HSE06 gives a (110)-oriented surface of Co-Pt compound CoPt2 [I4/mmm] (9.6 Å thick film) a density of states N(E) averaged over approximately E_F ± 0.2 eV of 0.306 states/eV per atom, a spin polarisation of the electronic states near the Fermi level of -13.96 % and a maximum local spin moment of 2.607 μB.
r2SCAN gives PtNi2Cu3 [Cm] a bulk modulus K of 200 GPa.
r2SCAN predicts that Ti2GeO6(010) surface [C2/c] (12.3 Å thick film) has a calculated E_gap of 3.55 eV.
r2SCAN gives Zn substituting for Ga (site 1 of 2) in InGa2Sb3 [Cc] (1 in 12) a lattice parameter along the a axis of 7.657 Å, a b-axis length of 13.31 Å, a c of 7.653 Å, a ⟨d_NN⟩ (dopant site, 4-fold coordination) of 2.627 Å and a relative change in volume per atom of -0.331 %.
PBEsol gives SnPb4Se4Te [R-3m] (remark: doubtful: the gap is so narrow that the bands may be crossed or inverted) a calculated E_gap of 0.07 eV. Experiment gives SnPb4Se4Te (alloy, Fm-3m) a band gap of 0.14 eV (300 K, handbook value).
HSE06 predicts that a (10-10)-oriented surface of cadmium gallium hafnium oxide (CdGa2HfO6) [P-3m1] (8.9 Å thick film) has a surface energy per unit area of 0.60 J/m^2.
rVV10 predicts that SbBO3 [P-1] has a conduction-band effective mass of 1.33 m_0.
LDA gives a (101)-oriented surface of barium aluminum silicide (BaAl2Si2) [I4/mmm] (8.0 Å thick film) a work function Φ of 4.06 eV.
r2SCAN predicts that a neutral Hf vacancy in HfZrCS [P63mc] (32-atom cell) has a density of states N(E) averaged over approximately E_F ± 0.4 eV of 0.241 states/eV per atom.
LDA predicts that a V_In^{×} center (site 2 of 2) in Ag-Cu-In compound AgCuIn4 [Cccm] (relative to the pure elements, supercell of 36 atoms) (remark: doubtful: it includes the strain energy of another functional's geometry) has a formation enthalpy of 0.94 eV.
WC gives the (001) surface of Fe4Zn3 [I4/mmm] (10.0 Å film) a work function Φ of 3.13 eV.
PBEsol predicts that nickel palladium copper silicide (NiPdCu4Si2) [Cmmm] has an average volume per atom of 11.8 Å^3/atom.
TM predicts that the Ni-Co-Pd-Pt compound Ni2Co4PdPt [Pm] has a density of states N(E) averaged over approximately E_F ± 0.4 eV of 0.957 states/eV per atom, a spin polarisation of the electronic states near the Fermi level of -62.72 % and a maximum local spin moment of 1.830 μB.
rev-vdW-DF2 gives a (111) film of Rh3Ga (about 13 Å thick, with Al for the outermost Ga) a work function Φ of 5.24 eV.
PBEsol predicts that the Ag-Cu-In compound Ag2CuIn [C2/m] has a calculated E_gap of 0.00 eV.
r2SCAN+rVV10 predicts that a Fe_V center in tantalum niobium vanadium nitride (Ta2NbVN4) [P-6m2] (1-in-4 replacement) has an energy of substitution of 2.92 eV.
BEEF-vdW predicts that a (110)-oriented surface of yttrium nickel fluoride (YNiF5) [C2/c] (10.1 Å thick film) (remark: not the ground state) has an ionization potential (IP) of 7.65 eV.
r2SCAN gives Sr4BiSbBr2 [P21/m] an enthalpy of formation of -1.70 eV/atom.
B1WC predicts that AlGa4P3Sb2 [Cm] has a calculated maximum bandgap in the neighbourhood of the Fermi energy of 1.338 eV and a calculated energy of the lowest unoccupied state relative to the highest occupied state of 1.338 eV.
HSE06 gives Sn2SSe2Te(110) surface [Imm2] (5.4 Å thick film) (remark: doubtful) a calculated minimum direct band gap of 0.684 eV.
PBEsol predicts that TlAg2AsS4(010) surface [I222] (6.8 Å thick film) has a calculated E_gap of 1.27 eV.
mBEEF gives a (010)-oriented surface of titanium hafnium molybdenum carbide (Ti2HfMoC4) [C2/m] (7.7 Å thick film) (remark: doubtful: it includes the strain energy of another functional's geometry) a surface energy per unit area of 3.15 J/m^2.
optB88-vdW gives a Pd_Ir center (site 1 of 2) in Ba-Ir compound BaIr [P6_3/mmc] (1-in-16 replacement) a density of states N(E) averaged over approximately E_F ± 0.4 eV of 1.026 states/eV per atom.
LDA gives a neutral Sn vacancy (next to 4 Ge) in SnGe4Si [P1] (24-atom cell, from the pure elements) (remark: doubtful: it includes the strain energy of another functional's geometry) a formation enthalpy of 2.56 eV.